| compound | space group | method | remark | result | experimental value |
|---|---|---|---|---|---|
| BaRh2Si2 | C2/c | DFT (r2SCAN) | - | E_form -0.9 eV per atom | - |
| Ni₃BBrO₈ | R3̄m | r2SCAN+U | - | maximum local moment m_max 1.67 Bohr magnetons; μ0M 0.00 T; energy by which FM order is favored over the best competing order -4 meV per magnetic atom | - |
| rock-salt CaTe | Fm-3m | diffusion Monte Carlo on cohesion (with LDA's fixed nodes) | - | DMC cohesive energy 4.05 eV per atom | cohesive energy 662 kJ/mol (heats of formation) |
| AlSbSiO₆ | Pnc2 | r2SCAN+rVV10 | - | volume per atom 9 A^3/atom | - |
| strontium tantalum hydride (SrTa₂H₆) | Fd3̄m | derived from the RPA on the volume (on r2SCAN's orbitals) | - | density (RPA) 8.53 g/cm³ | - |
| strontium silver tin oxide (SrAg₂SnO₄) | C2/c | DFT (r2SCAN) | - | ρ 6.21 g/cm³; formation energy with respect to competing phases 56 meV/atom; E_coh 4.32 eV per atom | - |
| MnPdCl6 | R-3 | hybrid DFT (HSE06) | - | net magnetization 0.0 μ_B/atom | - |
| barium molybdenum technetium oxide (Ba₂MoTcO₆) | Fm3̄m | DFT (r2SCAN) | - | maximum local moment m_max 1.35 Bohr magnetons; μ0M 0.09 T; abs((N_↑ − N_↓)/(N_↑ + N_↓)) at EF 100 % | - |
| MnRuIrSi | F-43m | DFT (r2SCAN) | - | formation energy with respect to competing phases 10 meV/atom | - |
| praseodymium platinum silicide (PrPtSi) | P6₃/mmc | DFT (r2SCAN) | 4f moments left out | net magnetization 0.0 μ_B/atom | - |
| A-type gadolinium oxide | - | DFT (r2SCAN) | - | volume per atom 14 A^3/atom | Gd2O3 (Ia-3): volume 15.70 Å³/atom (diffraction) |
| intermetallic Na₂TcPb | R3m | DFT (r2SCAN) | - | volume per atom 25 A^3/atom | - |
| TaNbC2 | R-3m | PBEsol+DMFT at 600 K with a fixed double counting, paramagnetic | - | DMFT bandgap Eg in the PM phase 0.0 eV; mass enhancement m*/m from DFT+DMFT 1.04; coefficient of the T-linear electronic heat capacity per formula unit in DMFT 3.3 mJ/(mol K²); maximum DMFT instantaneous local moment √⟨m_z²⟩ 1.66 Bohr magnetons; largest long-lived local moment along one axis in paramagnetic DMFT 0.07 Bohr magnetons | - |
| SiO2 | Pnma | DFT (r2SCAN) | - | bulk modulus B 44 GPa | SiO2 (amorphous): bulk modulus 38 GPa (293 K) |
| Zr₂OSe₃ | P3̄m1 | r2SCAN+rVV10 | - | E_form -2.1 eV per atom | - |
| Ag(HF)(NO₃) | P2₁2₁2₁ | GW (G0W0@r2SCAN) | - | computed bandgap energy 5.1 eV | - |